Simulation summary

1. SnS (#62), uniaxial [001] strain of -1%: GW (G0W0 from PBE) calculated min. direct gap 1.066 eV; vs measured: unstrained SnS (alpha-SnS, orthorhombic Pnma): smallest direct gap 1.3 eV (single crystal, 300 K, spectroscopic ellipsometry)
2. Ga$_{3}$Al$_{5}$Au$_{4}$ (#111), P$\bar{4}$2m chemical order, 58% hetero-pairs: MACE-MPA-0 (machine-learned potential) G$_{Hill}$ 31.21 GPa, Young's modulus (Voigt–Reuss–Hill average) 84.01 GPa, energy relative to the P$\bar{4}$3m ordering -1.545 meV/atom, Poisson's ratio (Voigt–Reuss–Hill average) 0.346, aggregate compressional wave velocity V$_{P}$ 4.002 km s⁻¹, v$_{t}$ (polycrystal) 1.943 km s⁻¹
3. BaGeO$_{2}$S (#123): MACE-MPA-0 (machine-learned potential) lowest zone-center optical phonon frequency (negative if imaginary) -295.8 1/cm
4. Co$_{3}$Ru$_{3}$WTa (#99), under biaxial strain of +0.75% in the (001) plane: r2SCAN meta-GGA DOS within ~0.2 eV of E$_{F}$ 0.799 states/eV per atom, strain energy 1.835 meV/atom, average in-plane stress (tensile positive) 2.960 GPa
5. pyrite IrO$_{2}$: r2SCAN meta-GGA Poisson's ratio (Voigt–Reuss–Hill average) 0.293, aggregate compressional wave velocity V$_{P}$ 6.468 km s⁻¹, v$_{t}$ (polycrystal) 3.500 km s⁻¹, Debye temperature Θ$_{D}$ from the average sound velocity 545.4 K
6. Al$_{5}$GaSb$_{6}$ (#6), sheared by +1.12% between the [010] and [100] axes: HSE06@PBE calculated band-gap energy 1.45 eV
7. Hf$_{3}$SnSe$_{2}$Te$_{6}$ (#156): DFT-LDA (remark: doubtful: it includes the strain energy of another functional's geometry) ΔH$_{f}$ -0.55 eV per atom
8. HfZrVSe6, sheet, +1% biaxial strain in its plane: PET-OMat-S (machine-learned potential) strain energy 1.013 meV/atom, mean in-plane 2D stress (positive = tensile) 0.955 N/m